TiS (P-6m2), at 8 GPa
functional: PBEsol
computed E_gap: 0.00 eV

Zr3Ru2Cu (P4/mmm), fixed Zr3Fe2Cu cell
functional: r2SCAN
D(E) averaged from about 0.2 eV below to about 0.2 eV above E_F: 0.545 states/eV per atom

BaGa2B2Se7 (R32)
functional: SCAN0
computed E_gap: 2.99 eV

SrIrFe (Imma)
functional: PBEsol+DMFT
largest persistent d-electron local moment in the paramagnet: 2.557 μB
largest instantaneous d-shell magnetic moment: 2.745 μB

MgNi4Sb2 (R-3m)
functional: r2SCAN
enthalpy of formation: -0.11 eV per atom

AsSe (P21/c), +2% uniaxial deformation along [010]
functional: r2SCAN+D3(BJ)
d_max from As to its first coordination shell: 2.589 Å

Ti4RuPt (P4/mmm)
functional: WC
D(E) averaged from about 0.2 eV below to about 0.2 eV above E_F: 0.656 states/eV per atom

SbNO2H6 (Cmmm)
functional: r2SCAN+D3(BJ)
remark: doubtful
average volume per atom: 10.2 Å^3/atom

BaLa2O4 (Cmcm)
functional: evGW0@r2SCAN
computed E_gap: 4.14 eV

CdSnBr6 (R-3)
functional: r2SCAN
average volume per atom: 30.1 Å^3/atom

ZrV2SiC4 (P3m1)
functional: optB88-vdW
D(E) averaged from about 0.2 eV below to about 0.2 eV above E_F: 0.708 states/eV per atom

AlB2-type MoB2, (11-20)-plane biaxial strain: +1.5%
functional: r2SCAN+D3(BJ)
average volume per atom: 8.8 Å^3/atom
measured: unstrained MoB2 (P6/mmm): volume = 8.27 Å³/atom (diffraction)

Nb3WMo3 (Fmm2)
functional: r2SCAN
D(E) averaged from about 0.2 eV below to about 0.2 eV above E_F: 0.590 states/eV per atom

Cs4TlSb3 (Pmm2), fixed Cs4TlBi3 cell
functional: r2SCAN
average distance from each atom to its closest neighbor: 3.514 Å
⟨d⟩ from the Sb site to its 2 NNs: 2.974 Å

SO2 (Aea2), at 1 GPa
functional: HSE06+D3
computed lowest direct band-gap energy E_dir: 5.077 eV
hole effective mass m_h* harmonically averaged over directions: 1.760 m_0

Nb3Ru4Pt (I4/mmm)
functional: PBEsol+DMFT
computed E_gap: 0.00 eV

AgHg2GaTe4 (I-42m)
functional: revPBE0
computed E_gap: 1.18 eV

C10H10Cl2CdN6O2 (P-1)
functional: HSE06+D3
average volume per atom: 10.9 Å^3/atom

Cs2CeI6 (P-3m1)
functional: SG4
remark: doubtful
one-third of the trace of the high-frequency dielectric tensor: 4.743
direction-averaged n(0): 2.178

Ba2FeH6 (Fm-3m)
functional: optPBE-vdW
hole effective mass m_h* harmonically averaged over directions: 7.286 m_0
optical transition energy (median): 6.588 eV

ordered Sr0.25Ca0.75Cu (P3m1), +2% uniaxial deformation along [1-100]
functional: HSEsol
computed E_gap: 0.00 eV

Sn8TeO7 (Cm)
functional: rev-vdW-DF2
conduction-band effective mass: 0.68 m_0

rutile VO2 (P42/mnm), -2.25% uniaxial deformation along [110]
functional: MACE-MPA-0 (machine-learned potential)
average volume per atom: 10.2 Å^3/atom
measured: unstrained VO2 (P42/mnm): volume = 9.77 Å³/atom (diffraction)

K2BaIrO5 (Immm), at 8 GPa
functional: r2SCAN
d_max from Ir to its first coordination shell: 1.932 Å
change in cell volume: -7.994 %